Calculated properties

r²SCAN gives GaLaCaGeN4 (I-4) (no spin) a V/N of 14 Å^3/atom.
r2SCAN+rVV10 gives lead platinum chloride (PbPtCl6) (R-3) a net magnetic moment μ of 0.0 μB per atom.
r2SCAN+rVV10 gives cesium bismuth chloride (Cs3Bi2Cl9) (R3m) a V/N of 32 Å^3/atom.
r²SCAN gives intermetallic LaRuIn (P-62m) a V/N of 23 Å^3/atom.
Our DFT code (r2SCAN) predicts that SnS, doped with 10^19.1 cm⁻³ Li, grown at 400 °C with anion share 1 has a decimal logarithm of the hole number density per cubic centimetre of 19.81, an acceptor ionization energy of 0.00141 eV and a chemical-potential supersaturation of -0.303 eV.
RPBE gives a (010) slab of intermetallic Ho2RuPt (Immm) an E_ad of N using RPBE of -0.69 eV.
r²SCAN gives a (11-20) slab of intermetallic Mg3Au (P6_3/mmc) a surface energy per unit area of 0.9 J m⁻².
r²SCAN gives Be2CuO2F (Cmc2_1) a G of 76 GPa and a Young's modulus of elasticity of 192 GPa.
r²SCAN predicts that uranium iridium silicide (UIr2Si2) (I4/mmm) has a maximum on-site magnetic moment of 2.30 Bohr magnetons, a magnetic polarization J of 0.00 T, a magnitude of the spin polarization at the Fermi level of 0.0 % and an E(lowest non-FM order) − E(FM) of -129 meV per magnetic atom. When UIr2Si2 (P4/nmm) is measured, the ordered moment is 0.1 μB (for U, neutron diffraction).
r²SCAN gives thallium actinium thorium nitride (TlAcThN2) (I4mm) a net magnetic moment μ of 0.0 μB per atom.
r2SCAN+rVV10 predicts that magnesium indium aluminum oxide (MgInAlO4) (Imma) has a heat of formation of -2.7 eV per atom.
VASP (HSE06 single points, Freysoldt) gives three-coordinated vacancy in the polar phase of HfO2 (Δμ(O) = −2 eV) a trap depth of the first electron of 2.49 eV and a relaxation energy E_rel of the first electron of 1.24 eV.
r2SCAN+rVV10 gives lithium titanium fluoride (Li2TiF6) (P-31m) an electron DOS mass of 28.35 mₑ, an electron effective mass in the lightest direction of 18.72 mₑ, a heaviest principal electron mass of 25.76 mₑ, an energy of the next band above the CBM at the same k-point, relative to the CBM of 0.09 eV, a valence-band DOS effective mass of 7.78 mₑ and a m_h* along the lightest direction of 1.81 mₑ.
HSE06+D3 gives Al2CO (P-4m2) a heat of formation of -1.3 eV per atom.
r2SCAN+rVV10 predicts that the (10-1) surface of TlAg2AuTe2 (C2/m) has a surface energy per unit area of 0.4 J m⁻².
HSE gives InSeO5H (Cc) a calculated E_g of 4.7 eV.